compound; symmetry; experiment; method; remark; result
chalcopyrite BeSnAs2; I-42d; -; r²SCANh; -; total (electronic + ionic) dielectric constant 12.4
LaCeN2; R-3m; -; r2SCAN meta-GGA; the magnetic order is undecided; magnetic moment per atom 0.00 Bohr magnetons per atom
V3MoO6; R3; -; r²SCAN+U; -; magnetic moment per atom 0.00 Bohr magnetons per atom
HoRh6Ge4; P-6m2; saturation moment per atom = 0.9182 μB (in a saturating field, 0.4 K, magnetisation along the easy c axis); r2SCAN meta-GGA; 4f moments left out; magnetic moment per atom 0.00 Bohr magnetons per atom